First-principles data

We ran isotropic Eliashberg theory in PBEsol on full-Heusler LiRhGa2 and found that its isotropic Eliashberg T_c is 3.5 K. In the lab, it shows a superconducting temperature of 2.4 K (by heat capacity and magnetic susceptibility, on a polycrystal).
We ran r2SCAN+rVV10 on CaWO4 in P2/c and found that its highest zone-centre vibrational wavenumber excluding the longitudinal-optical (LO) shift is 916 cm⁻¹, its wavenumber of the most intense Raman band in the 120–400 cm⁻¹ region is 270 cm⁻¹, its scattering efficiency S of the strongest band at Raman shifts from 120 to 400 cm⁻¹ is 120.3 10⁻⁹ per cm and steradian, its total Raman dS/dΩ (non-LO modes, 120–400 cm⁻¹) is 247.6 10⁻⁹ per cm and steradian and its area of the most intense Raman band in the 120–400 cm⁻¹ range as a percentage of the full-spectrum area is 10 %. Experiment gives CaWO4 (scheelite, I41/a) a highest zone-centre phonon of 912 cm⁻¹ (quoted from earlier observation).
When Lu3AgSiSe7 in P6_3 is calculated with r2SCAN+rVV10, the total magnetic moment per atom is 0.00 μB per atom.
When antiperovskite Sc3SnC is calculated with r²SCAN, the ρ_calc is 4.77 g cm⁻³, the formation energy ΔE_cp relative to the most competing phases is -123 meV/atom, the cohesion energy is 5.49 eV/atom and the DOS(E_F) is 0.51 per eV per atom.
We ran r²SCAN on TlAgMgCl6 in P312 and found that its electron density-of-states effective mass is 0.66 m0, its lightest principal electron mass is 0.67 m0, its heaviest principal electron mass is 0.73 m0, its splitting between the lowest and next conduction bands at the conduction band minimum is 3.59 eV, its r²SCAN hole DOS mass m_dh is 10.02 m0 and its hole effective mass in the lightest direction is 2.25 m0.
When LaGaAl in P-6m2 is calculated with r²SCAN, the ρ_calc is 5.28 g cm⁻³, the formation energy ΔE_cp relative to the most competing phases is -11 meV/atom, the cohesion energy is 4.15 eV/atom and the DOS(E_F) is 0.50 per eV per atom.
When Na2O2 in P6/m is calculated with r2SCAN+rVV10, the volume per atom is 14.5 Å3/atom. As measured, Na2O2 (P-62m) has a volume of 12.48 Å³/atom (diffraction).
We ran r2SCAN+rVV10 on chalcopyrite ZnSnSb2 and found that its calculated energy band gap is 0.25 eV. When ZnSnSb2 (I-42d) is measured, the band gap is 0.4 eV (chalcopyrite, 298 K).